Computed values

Li4Tm3ScSe8 in R-3m
functional: r2SCAN shifted to the HSE06 gap
remark: 4f levels left out
theoretical onset above band gap: 0.57 eV
onset of direct absorption at 10 per μm: 3.52 eV
direct absorption at 589 nm: 0.00 per μm
efficiency of an ideal solar cell 0.5 μm thick by direct absorption: 6.6 %

Gd5Lu3O12 in I212121
functional: r2SCAN
bulk modulus: 148 GPa

Y4Sb2AsS in P2/m
functional: r2SCAN+rVV10
theoretical band gap with spin-orbit coupling: 0.00 eV

Ba4CrAs4 in P42/nmc
functional: r2SCAN+rVV10
theoretical least direct gap: 0.48 eV

La3In3Al in C2/m
functional: r2SCAN
mean Bader charge (La): 1.29 e
mean Bader charge (In): -1.25 e
mean Bader charge (Al): -0.12 e

HfZrIr in Pnma
functional: r2SCAN
mean Bader charge (Hf): 1.46 e
mean Bader charge (Zr): 1.49 e
mean Bader charge (Ir): -2.96 e

La6NSe3S2 in C2/m
functional: r2SCAN+rVV10
field gradient Vzz (N): 0.30 ×10²¹ V/m²
field gradient's asymmetry (N): 0.59
quadrupole coupling size (N): 0.147 MHz
highest NQR line (N): 0.132 MHz
field gradient Vzz (S): -0.26 ×10²¹ V/m²
field gradient's asymmetry (S): 0.09

CoInF5 in C2/c
functional: r2SCAN+U
bulk over shear modulus: 2.77
longitudinal sound speed: 5.60 km/s
transverse sound speed: 2.76 km/s
mean sound speed: 3.10 km/s
Debye temperature: 387 K
minimum lattice thermal conductivity: 1.1 W/(m K)

Mg2FeO4 in Fd-3m
functional: r2SCAN+U
reflectance (450 nm): 6 %
reflectance (550 nm): 1 %
reflectance (633 nm): 20 %
reflectance (650 nm): 45 %

CeMo2SbO9 in C2/c, 121Sb Mössbauer parameters
functional: r2SCAN
isomer shift against InSb (Sb): -3.81 mm/s
quadrupole coupling (Sb): 17.51 mm/s
field gradient Vzz (Sb): -39.9 ×10²¹ V/m²
field gradient's asymmetry (Sb): 0.06

Cr(Se2O5)(SeO4) in Cc
functional: r2SCAN
theoretical least direct gap: 0.42 eV

Tl3NbSe3S in R3m
functional: r2SCAN+rVV10 shifted to the HSE06 gap
refractive index at long wavelengths: 2.80
electronic permittivity: 7.86
refractive index at 589 nm: 3.15
birefringence at long wavelengths: 0.009
birefringence at 589 nm: 0.010
onset of direct absorption at 1 per μm: 2.53 eV

C6H12CuN4OS2 in Cc
functional: r2SCAN+rVV10
volume: 10.7 Å³ per atom
experiment: volume = 11.28 Å³/atom (293 K, diffraction)

LaMoN3 in C2/c
functional: r2SCAN
electrons per atom (filled shells, La 5d): 1.3
band centre from the valence band top (filled shells, La 5d): -2.16 eV
electrons per atom (filled shells, La 4f): 0.2
band centre from the valence band top (filled shells, La 4f): -1.12 eV
electrons per atom (filled shells, Mo 4d): 3.9
band centre from the valence band top (filled shells, Mo 4d): -3.33 eV

EuGaSn in P63/mmc
functional: r2SCAN
absorption of a small sphere in water (400 to 700 nm): 12 μm²/μm³
absorption of a small sphere in water (700 to 1350 nm): 3.0 μm²/μm³

Sc2CuGa3 in Fmmm
functional: r2SCAN
mean Bader charge (Sc): 1.50 e
mean Bader charge (Cu): -0.74 e
mean Bader charge (Ga): -0.75 e

CrNi6Ga in P4/mmm
functional: r2SCAN
net moment: 0.17 μB per atom

nickel(II) formate dihydrate in P21/c
functional: r2SCAN+U+rVV10
electrons per atom (filled shells, O 2p): 4.9
band centre from the valence band top (filled shells, O 2p): -3.65 eV

ordered Mg0.5Hg0.5S in R3m
functional: r2SCAN
field gradient Vzz (Mg): 0.194 ×10²¹ V/m²
field gradient's asymmetry (Mg): 0.00
quadrupole coupling size (Mg): 0.934 MHz
highest NQR line (Mg): 0.280 MHz

C34H24N6O10Zn2 in P-1
functional: r2SCAN+rVV10
shear modulus: 5.3 GPa
Young's modulus: 14.5 GPa
Poisson ratio: 0.37
density: 1.79 g/cm³
hydrostatic bulk modulus: 14.3 GPa
universal anisotropy index: 9.7

Li3ScNp2Se6 in C2/m
functional: r2SCAN
energy of formation: -1.77 eV per atom

Cr2P3TeO12 in Cc
functional: r2SCAN+U
energy of formation: -2.17 eV per atom

Sr2Ni3PdGe4 in P-4m2
functional: r2SCAN
resistivity times mean free path along worst axis: 33.9 ×10⁻¹⁶ Ω m²

Ca4AuBi2 in R-3m
functional: r2SCAN+rVV10
interband ε2 (0.5 eV): 16
interband ε2 (0.75 eV): 16
interband ε2 (1 eV): 11
interband ε2 (1.25 eV): 4.2
interband ε2 (1.5 eV): 6.1
interband ε2 (2 eV): 7.5